First-principles data

At the PBEsol level, CsGeSbI6 [P312] shows an average volume per atom of 48.4 Å³/atom. At the PBEsol level, Cu3Mn3Se8 [R-3m] (up-up-down magnetic order) shows a net magnetization of 0.16 μ_B/atom. At the PBEsol+SOC level, MnAgO2 [P-1] shows a computed energy gap of 0.26 eV. In experiments on MnAgO2 (C2/m), the band gap is 1.43 eV (powder, indirect optical transition). According to PET-MAD-S 1.6 (machine-learned potential), PdRh2La2Ge3 [Amm2] (remark: without LO-TO splitting) has a highest optical phonon frequency at Γ of 231 cm-1. At the r2SCAN level, 2H-VTe2 (remark: doubtful: it includes the strain energy of another functional's geometry) shows a relative energy (octahedral 1T polymorph taken as zero) of 24.50 meV atom⁻¹. At the HSE06+D3 level, C18Cl12 [C2/c] shows a computed minimum direct energy gap of 2.852 eV. According to MACE-MPA-0 (machine-learned potential), MnSrBaO4 [I4mm] has an average volume per atom of 14.6 Å³/atom. At the r2SCAN level, Zr2Sn2S5Se3 [P3m1] (remark: doubtful: it includes the strain energy of another functional's geometry) shows an E_form of -1.09 eV/atom. At the PBEsol level, KCsI2O6 [Pm] (biaxially strained by -0.75% in the (001) plane) shows a computed minimum direct energy gap of 2.259 eV. At the HSE06 level, Al7InP2As6 [Pm] shows an E_form of -0.62 eV/atom. According to PBEsol, Sb4N6Se [Pnnm] (remark: doubtful: it relaxed to a cell whose proportions differ from the given one's by over 8%) has an average volume per atom of 20.6 Å³/atom. According to PET-OMAD-S (machine-learned potential), NbHfBa2O6 [Fm-3m] has an average volume per atom of 13.9 Å³/atom. According to vdW-DF2, Ta3Ca4NaO12 [Im-3m] (remark: doubtful: it includes the strain energy of another functional's geometry) has an E_form of -3.12 eV/atom. At the r²SCAN+D3(BJ) level, GaPd6 [R-3] shows an electronic density of states near the Fermi level (within about 0.2 eV) of 0.847 states/eV per atom. At the PET-OMat-S (machine-learned potential) level, Ni5Co [Cmmm] shows a modulus of rigidity (Hill average) of 97.12 GPa, a polycrystalline Young's modulus (Hill) of 250.2 GPa, a Poisson's ratio (Voigt–Reuss–Hill average) of 0.288, a longitudinal wave velocity of the polycrystalline aggregate of 6.004 km/s, a transverse acoustic velocity vT in polycrystalline form of 3.276 km/s and a Debye temperature from elastic wave velocities of 492.5 K. According to vdW-DF-cx, gamma-Ni (-1.5% strain applied along the [111] axis) has a computed energy gap of 0.00 eV. Experiment gives unstrained Ni (Fm-3m) a band gap of 0 eV (a metal, no gap).